- MnFe (space group Pmma): mBEEF theoretical band gap Eg 0.0 eV
- LaGaO3 (space group Imma): WC theoretical band gap Eg 3.3 eV; vs observed: LaGaO3 (Pnma): band gap = 4.4 eV